Calculations on HfN4TiZr2 (Pmm2, no. 25) (-2% biaxial strain parallel to (001)) with DFT-PBEsol yield a density of states N(E) averaged over approximately EF ± 0.2 eV of 0.248 states/eV per atom, an E_strained − E_unstrained of 17.51 meV atom⁻¹ and a mean biaxial stress (tension positive) of -12.93 GPa.
Calculations on AsBiFe2K (I4mm, no. 107) (+2.25% equibiaxial strain in (100), other strain components zero) with DFT-PBEsol yield a density of states N(E) averaged over approximately EF ± 0.2 eV of 0.538 states/eV per atom, a spin polarisation near the Fermi level of 20.46 %, a largest local spin magnetic moment μ_spin of 1.891 μ_B, an E_strained − E_unstrained of 4.683 meV atom⁻¹ and a mean biaxial stress (tension positive) of 1.586 GPa.
With DFT-r2SCAN, we obtain for Cd2ClSb (P3m1, no. 156) a density of states N(E) averaged over approximately EF ± 0.2 eV of 0.182 states/eV per atom and a Fermi-surface average of vF of 4.054 10⁵ m/s.
With DFT (LDA), we obtain for Fe (Fm-3m, no. 225) (remark: doubtful) a density of states N(E) averaged over approximately EF ± 0.2 eV of 1.569 states/eV per atom, a Fermi-surface average of vF of 3.890 10⁵ m/s, a Hill shear modulus of 200.6 GPa, a modulus of elasticity (Hill average) of 504.0 GPa, a C11 of 507.2 GPa and a C12 of 263.2 GPa. In the lab, Fe (Im-3m) shows a shear modulus of 81.6 GPa (293 K). In the lab, Fe (α, Im-3m) shows a Young's modulus of 200 GPa.
With DFT (LDA), we obtain for rock-salt SbY (Fm-3m, no. 225) a density of states N(E) averaged over approximately EF ± 0.2 eV of 0.147 states/eV per atom.
With DFT (LDA), we obtain for PdS (Fm-3m, no. 225) a density of states N(E) averaged over approximately EF ± 0.2 eV of 0.571 states/eV per atom and a Fermi-surface average of vF of 8.871 10⁵ m/s.
With DFT (LDA), we obtain for Nb6CoCu (Pm-3) (on the lattice of Mo6CoCu) (remark: doubtful: the average over energy may be far from the value at the Fermi level itself, and can even change the other way) a density of states N(E) averaged over approximately EF ± 0.2 eV of 0.899 states/eV per atom.
Calculations on Cd3SeTe2 (C222, no. 21) with DFT-PBE yield a density of states N(E) averaged over approximately EF ± 0.2 eV of 0.009 states/eV per atom.
Calculations on OY (F-43m, no. 216) (+2% biaxial strain parallel to (110)) with DFT-PBE yield a density of states N(E) averaged over approximately EF ± 0.2 eV of 0.794 states/eV per atom, a Fermi-surface average of vF of 3.799 10⁵ m/s, an E_strained − E_unstrained of 8.687 meV atom⁻¹ and a mean biaxial stress (tension positive) of 3.667 GPa.
Calculations on NiPtSi (F-43m, no. 216) (under 2.5 GPa) with rSCAN yield a density of states N(E) averaged over approximately EF ± 0.2 eV of 0.559 states/eV per atom and a Fermi-surface average of vF of 7.261 10⁵ m/s.
With TPSS, we obtain for Co3GeSi2Ti3 (P-6, no. 174) a density of states N(E) averaged over approximately EF ± 0.2 eV of 0.757 states/eV per atom.
Calculations on FeO6RuSr2 (Fm-3m, no. 225) with DFT-PBEsol yield a density of states N(E) averaged over approximately EF ± 0.2 eV of 0.457 states/eV per atom, a spin polarisation near the Fermi level of 30.02 % and a largest local spin magnetic moment μ_spin of 2.837 μ_B.
Calculations on MoNbS4 (P-6m2, no. 187) with r2SCAN+D3(BJ)-ATM yield a density of states N(E) averaged over approximately EF ± 0.2 eV of 0.426 states/eV per atom.
With DFT-PBE, we obtain for AuCuZn (Imma, no. 74) a density of states N(E) averaged over approximately EF ± 0.2 eV of 0.326 states/eV per atom.
With DFT-PBE, we obtain for rutile O2Ru (under 1.5 GPa) a density of states N(E) averaged over approximately EF ± 0.2 eV of 0.590 states/eV per atom, a directionally averaged bare plasma frequency of 3.493 eV, a bare in-plane plasma frequency ωp,ab of 3.484 eV, an ωp ∥ c of 3.511 eV, a ρ0λ averaged over transport directions of 12.14 10⁻¹⁶ Ω m² and a ρλ perpendicular to the c-axis of 12.46 10⁻¹⁶ Ω m². As measured, O2Ru (P42/mnm) has a plasma energy of 3.16 eV (in the basal plane, for light polarised along a, at 10 K and at room temperature, from optical reflectivity, on a single crystal). As measured, O2Ru (P42/mnm) at ambient pressure has a plasma energy of 5.22 eV (Drude term of Drude-Lorentz fit, bulk).
Calculations on Zr2Ti3 (R-3m) with PW91 yield a density of states N(E) averaged over approximately EF ± 0.2 eV of 1.863 states/eV per atom.
With DFT-PBEsol, we obtain for Co5NiTa2Ti2 (P4mm, no. 99) (uniaxial strain ε = +1% along [001]) a density of states N(E) averaged over approximately EF ± 0.2 eV of 1.132 states/eV per atom, a spin polarisation near the Fermi level of -8.22 %, a largest local spin magnetic moment μ_spin of 1.053 μ_B, an E_strained − E_unstrained of 0.765 meV atom⁻¹ and a σ_uniaxial (tensile > 0) of 2.022 GPa.
Calculations on Co3Sn2 (R-3m, no. 166) with DFT-PBEsol yield a density of states N(E) averaged over approximately EF ± 0.2 eV of 1.204 states/eV per atom, a spin polarisation near the Fermi level of -50.67 % and a largest local spin magnetic moment μ_spin of 0.451 μ_B.
Calculations on AlCuO2 (P4/mmm, no. 123) with DFT (LDA) yield a density of states N(E) averaged over approximately EF ± 0.2 eV of 0.248 states/eV per atom and a Fermi-surface average of vF of 1.818 10⁵ m/s.
Calculations on HfN4Ti2Zr (Cmmm, no. 65) with revPBE yield a density of states N(E) averaged over approximately EF ± 0.2 eV of 0.425 states/eV per atom.
With DFT-PBEsol, we obtain for Pd (Fm-3m) a density of states N(E) averaged over approximately EF ± 0.2 eV of 2.126 states/eV per atom, a Fermi-surface average of vF of 2.970 10⁵ m/s, a directionally averaged bare plasma frequency of 7.491 eV and a ρ0λ averaged over transport directions of 4.027 10⁻¹⁶ Ω m². Experiment gives it a plasma energy of 6.5 eV (crystalline, Drude range up to 0.16 eV, damping 0.16 eV, optical).
Calculations on ordered Si0.5Ge0.5 (I-4m2, no. 119) with GFN1-xTB (tight binding) yield a density of states N(E) averaged over approximately EF ± 0.2 eV of 0.441 states/eV per atom and a Fermi-surface average of vF of 10.27 10⁵ m/s.
With DFT-PBEsol, we obtain for α-Co (P63/mmc, no. 194) a density of states N(E) averaged over approximately EF ± 0.2 eV of 0.826 states/eV per atom, a Fermi-surface average of vF of 3.585 10⁵ m/s, a spin polarisation near the Fermi level of -63.20 %, a largest local spin magnetic moment μ_spin of 1.675 μ_B and an energy relative to bcc of -117.0 meV atom⁻¹. Experimentally, it has an ordered moment of 1.72 μB (for Co, 0 K, neutron diffraction).
Calculations on CuO (P42/mmc, no. 131) (-2.25% biaxial strain parallel to (001)) with DFT-PBEsol yield a density of states N(E) averaged over approximately EF ± 0.2 eV of 0.566 states/eV per atom and a Fermi-surface average of vF of 2.955 10⁵ m/s.